Calculated properties

We ran M11 on MnS6F2 (C2/m, No. 12) and found that its net spin moment is 0.56 μ_B/atom.
When C2CuN2Se2 (C2/m, No. 12) (external pressure of 0.5 GPa) is calculated with r²SCAN+D4 (remark: doubtful), the net spin moment is 0.09 μ_B/atom.
When RuCaO4 (I4_1/a, No. 88) is calculated with HSE (remark: not the ground state), the net spin moment is 0.33 μ_B/atom.
We ran MVS on PbCoRh2 (I4/mmm, No. 139) and found that its net spin moment is 0.67 μ_B/atom.
When Cu2Co2Ti3 (I4/mmm, No. 139) (external pressure of 12 GPa) is calculated with GGA-PBEsol (remark: doubtful), the net spin moment is 0.00 μ_B/atom.
We ran r²SCAN on CdMnTi2C (I4/mmm, No. 139) (cell parameters taken from Sc2MnCdC) and found that its net spin moment is 0.24 μ_B/atom.
When FeNi2Co9N3 (P-3m1) is calculated with r²SCAN, the net spin moment is 1.28 μ_B/atom.
When cubic double perovskite MoFeBa2O6 is calculated with mBEEF, the net spin moment is 0.40 μ_B/atom. In experiments on it, the saturation moment per atom is 0.372 μB (polycrystal, 10 K, SQUID magnetometry).
We ran TM on Fe3B (Pnma, No. 62) and found that its net spin moment is 1.47 μ_B/atom.
When WVNbTaTe8 (Cm, No. 8) (+1.5% (100) biaxial strain) is calculated with r²SCAN (remark: doubtful), the net spin moment is 0.13 μ_B/atom.
When VHf3Se7Te (P3m1, No. 156) is calculated with rev-vdW-DF2, the net spin moment is 0.09 μ_B/atom.
When Ga2Mn2Se5 (P-3m1, No. 164) is calculated with HSEsol (remark: not the ground state), the net spin moment is 1.11 μ_B/atom.
When GaFeI6 (Cm, No. 8) (external pressure of 2 GPa) is calculated with PBEsol0, the net spin moment is 0.62 μ_B/atom.
When Rh2CrCa (P4/mmm, No. 123) is calculated with r²SCAN-L, the net spin moment is 0.59 μ_B/atom.
We ran PBEsol+SOC on CuAgRuCo (Pmm2, No. 25) and found that its net spin moment is 0.53 μ_B/atom.
When a sheet of CuCl2 (uniaxially strained in-plane by -1.2%, normal to a shortest lattice vector) is calculated with r²SCAN (remark: doubtful), the net spin moment is 0.33 μ_B/atom.
We ran GGA-PBEsol on Co6Ti2B (Fm-3m, No. 225) (remark: doubtful: two programs disagree under PBEsol) and found that its net spin moment is 0.11 μ_B/atom.
When MnFeCo2Pd6 (P21/m) is calculated with GGA-PBEsol, the net spin moment is 1.27 μ_B/atom.
When AlCrAc2O6 (P4/mmm, No. 123) is calculated with M05-2X (remark: not the ground state), the net spin moment is 0.30 μ_B/atom.
When InCuCo3Sb (P3m1, No. 156) is calculated with vdW-DF-cx, the net spin moment is 0.18 μ_B/atom.
When Co6TiTa (I4mm, No. 107) is calculated with GGA-PBEsol, the net spin moment is 0.43 μ_B/atom.
We ran GGA-PBEsol on ScTi4Mg5 (P4/mmm) and found that its net spin moment is 0.32 μ_B/atom.
We ran mBEEF on ScInGaNiO6 (R3) and found that its net spin moment is 0.10 μ_B/atom.
We ran r²SCAN on Ni2FeTe4 (C2/m, No. 12) and found that its net spin moment is 0.22 μ_B/atom.